DFT results

Q: What does DFT (PBEsol) give for Cd$_{2}$HgZn$_{2}$Te$_{5}$ in R3m, no. 160?
A: The single-crystal elastic constant C33 is 81.67 GPa, the single-crystal elastic constant C44 is 14.32 GPa, the Poisson's ratio (Voigt–Reuss–Hill average) is 0.331, the longitudinal acoustic velocity (polycrystalline average) is 3.252 km/s, the speed of sound (shear waves, polycrystal) is 1.636 km/s and the Θ$_{D}$ (elastic) is 172.7 K.

Task: estimate the DFT (r2SCAN) result for CaMgAu$_{2}$ in P4/mmm, no. 123 (shear strain of +1.2% between the [100] and [001] directions) (remark: without LO-TO splitting).
Answer: top zone-centre optical mode 242 1/cm

Q: What does MACE-MPA-0 (machine-learned potential) give for Nb$_{2}$CSb MAX phase?
A: The wavenumber of the lowest-lying optical phonon at the Brillouin zone centre (negative if imaginary) is 68.99 1/cm.

Q: What does DFT (r2SCAN) give for LaPt2ZnAg in F222?
A: The near-Fermi-level density of states (DOS, window half-width ≈ 0.4 eV) is 0.405 states/eV per atom, the ω$_{max}$(Γ) of the simulation cell is 180.2 1/cm and the mixing energy relative to LaPt$_{2}$Zn$_{2}$ and LaPt$_{2}$Ag$_{2}$ in the I4/mmm structure is 33.16 meV/atom.

Task: estimate the hybrid DFT (HSE06) result for ZnCdOS in Cc.
Answer: ω$_{max}$(Γ) of the simulation cell 478.2 1/cm and mixing energy relative to Cd$_{2}$OS and Zn$_{2}$OS in the I$\bar{4}$2d structure -1.080 meV/atom

Task: estimate the hybrid DFT (HSE06) result for scheelite-type CaMoO4 in I41/a (-1.5% uniaxial strain along [110]).
Answer: atomic volume 13.0 A^3/atom
As measured, unstrained CaMoO4 (I41/a) has a volume of 12.98 Å³/atom (diffraction).

Task: estimate the OFR2 result for NiTa in P4/nmm, no. 129.
Answer: E$_{form}$ -0.25 eV per atom

Q: What does hybrid DFT (HSE06) give for lithium iodate (LiIO$_{3}$) in P6$_{3}$, no. 173 (+1.6% equibiaxial strain in (0001))?
A: The calculated E$_{g}$ (direct) is 5.278 eV.